compound  symmetry  case  experiment  functional  remark  volume [A^3/atom]
NiPt3Si8  Pm-3m  +1.2% biaxial strain in the (110) plane  -  PET-OMAD-S (machine-learned potential)  -  15.3
SrRuFeO6  P-31c, trigonal  (0001)-plane biaxial strain: -1.5%  -  HSE06  -  12.8
Sc5NbRu8In2  P2/m, monoclinic  -  -  PBEsol  -  15.9
C6H10Cl4N4Pt  P-1, triclinic  at 1.5 GPa  C6H10Cl4N4Pt (P-1) at ambient pressure: volume 12.15 Å³/atom (293 K, diffraction)  r2SCAN+D3(BJ)  -  11.3
Ru7Pt  Fmm2, orthorhombic  under uniaxial strain of +2% in the [010] direction  -  PBEsol  -  13.7
VWB4  Pmmm  -2% uniaxial strain along [100]  -  HSE06  -  8.1
Al2B2P3As  P3m1  -  -  LDA  -  15.9
K2NiF4-type distrontium ruthenate  -  -  volume 13.55 Å³/atom (100 K, diffraction)  LDA  -  13.0
Ti3GaC  Pm-3m, cubic  (001)-plane biaxial strain: +3%  -  HSEsol+SOC  -  14.4
TiBi  P213  -  -  HSE12  -  21.0
titanium  Pm-3n, cubic  -  Ti (P63/mmc): volume 17.66 Å³/atom (diffraction)  PBEsol  -  16.7
Fe3Ge  Pm-3m  -  Fe3Ge (P63/mmc): volume 12.21 Å³/atom (diffraction)  MACE-MPA-0 (machine-learned potential)  -  12.2
Nb5Mo3  P4/mmm, tetragonal  -  -  PBEsol  -  16.5
C2H7NS  Cc, monoclinic  -  volume 9.54 Å³/atom (193 K, diffraction)  rVV10  -  9.5
Y2ScMo9  R-3m  -  -  SevenNet-0 (machine-learned potential)  -  19.0
ordered ZrIn0.5Al0.25Ga0.25  Cmmm, orthorhombic  (001)-plane biaxial strain: +2%  -  r2SCAN  -  21.1
PN2F5  Immm, orthorhombic  -  -  HSE06+D3  doubtful: two programs disagree under rev-vdW-DF2  14.9
HgIn4Sb4S  R3m, rhombohedral  -  -  PET-OMat-S (machine-learned potential)  -  34.9
bcc iron  Im-3m, cubic  (110)-plane biaxial strain: +3%  unstrained Fe (Im-3m): volume 11.70 Å³/atom (8 K, diffraction)  OFR2  -  11.3
CuNbO3  C2/m, monoclinic  under uniaxial strain of +0.5% in the [001] direction  unstrained CuNbO3 (C2/m): volume 13.54 Å³/atom (diffraction)  PET-MAD-S 1.6 (machine-learned potential)  -  13.7
CsRbBr2F4  R-3m  -  -  HSE06  -  23.7
V2PdNi3  P4/mmm, tetragonal  -  -  PBEsol  -  11.8
carbon diselenide  P42/mnm, tetragonal  at 4 GPa  -  optB88-vdW  -  23.0
MgSn5Se6  C2/m, monoclinic  -  -  MACE-MPA-0 (machine-learned potential)  -  26.8